compound	symmetry	system	measured	method	result
Sr2CeIrO6	P21/c	-	volume 14.07 Å³/atom (diffraction)	r²SCANh	mean atomic volume 14.0 Å³/atom
chalcopyrite-ordered GaSb0.5As0.5	-	(1 0 2) slab	-	the study of adsorption in HSE06+D4 (starting from r²SCAN's structures)	O* adsorption energy ΔE_ads (hybrid DFT, HSE06+D4) 0.80 eV; S* adsorption energy ΔE_ads (hybrid DFT, HSE06+D4) -0.33 eV; HSE06+D4 adsorption energy difference (O minus S) 1.132 eV
Ir2Si	No. 62	(1 1 1) slab	-	r2SCAN	surface energy σ 2.39 J/m2
cubic SrTiO3	Pm-3m	-	electron mass 1.8 mₑ (roughly, a density-of-states mass, at light doping, below 9 K, from the electronic specific heat, on Nb-doped single crystals)	r²SCAN+rVV10	me* 0.73 m₀